Computed values

formula & symmetry & system & experiment & functional & remark & result \\
\hline
Zn$_3$AuBa & #107 & - & - & optB86b-vdW & - & formation energy -0.4 eV per atom \\
PtZnCa$_2$N & #123 & - & - & PET-OMat-S (machine-learned potential) & - & elastic stiffness c44 38.30 GPa; ν (Hill average) 0.273; longitudinal sound velocity v$_l$ (polycrystalline) 4.418 km s⁻¹; shear sound speed (polycrystalline) 2.468 km s⁻¹; Debye temperature from elastic constants 308.6 K \\
La$_3$TeS$_2$ & #164 & - & - & optB88-vdW & doubtful: it includes the strain energy of another functional's geometry & formation energy -2.2 eV per atom \\
LiC$_2$N$_3$ & #63 & - & - & r2SCAN+D3(BJ) & without LO-TO splitting & highest phonon wavenumber at q = 0 (without LO–TO splitting) 2367 cm-1 \\
NaIF & #139 & - & - & PET-MAD-S 1.6 (machine-learned potential) & without LO-TO splitting & highest phonon wavenumber at q = 0 (without LO–TO splitting) 343 cm-1 \\
AuInO$_2$ & #194 & - & - & LDA (VWN) & - & calculated energy gap 0.0 eV \\
La$_4$SeS$_3$F$_4$ & #42 & - & - & vdW-DF2 & - & electron effective mass m* 0.54 m_e \\
Sn$_4$Ag & #139 & - & - & DFT (r2SCAN) & - & V/N 25 Å³/atom \\
InB$_3$Sb$_2$As$_2$ & #38 & - & - & MACE-MPA-0 (machine-learned potential) & - & Hill-averaged shear modulus G$_H$ 22.68 GPa; Young's modulus (Voigt–Reuss–Hill average) 61.97 GPa; ν (Hill average) 0.366; Vickers hardness (empirical model) 3.425 GPa; longitudinal sound velocity v$_l$ (polycrystalline) 4.321 km s⁻¹; shear sound speed (polycrystalline) 1.985 km s⁻¹ \\
GaScCu$_2$Se$_4$ & #121 & - & - & DFT (PBEsol) & - & calculated energy gap 0.8 eV \\
GaN & #160 & biaxially strained by -1.6% in the (0001) plane & unstrained GaN (P63mc): volume = 11.52 Å³/atom (diffraction) & Tersoff (force field) & - & V/N 11 Å³/atom \\
GaInNAs & #160 & biaxially strained by -1% in the (0001) plane & - & hybrid DFT (HSE06) & - & V/N 19 Å³/atom \\
CdCaGe & #129 & - & - & WC & - & electronic density of states near the Fermi level (within about 0.2 eV) 0.224 states/eV per atom \\
PbSn4Se5 & R-3m & - & - & DFT (r2SCAN) & - & D$_{calc}$ 6.458 g/cm³; average nearest-neighbor distance 3.017 angstrom; unit-cell edge length a 4.277 angstrom; c-axis lattice parameter 52.42 angstrom; average distance from the Se site to its 6 nearest neighbors 3.025 angstrom \\
RuMnAs$_4$ & #10 & - & - & DFT (PBEsol) & - & electronic density of states near the Fermi level (within about 0.2 eV) 0.309 states/eV per atom; spin polarisation near the Fermi level -93.42 %; Hill-averaged shear modulus G$_H$ 105.8 GPa; Young's modulus (Voigt–Reuss–Hill average) 258.4 GPa; highest spin moment of any atom 1.079 Bohr magnetons; ν (Hill average) 0.221 \\
ZrScP$_2$ & #166 & - & - & PET-OMAD-S (machine-learned potential) & - & elastic stiffness c44 100.2 GPa; ν (Hill average) 0.271; longitudinal sound velocity v$_l$ (polycrystalline) 6.709 km s⁻¹; shear sound speed (polycrystalline) 3.762 km s⁻¹; Debye temperature from elastic constants 476.5 K \\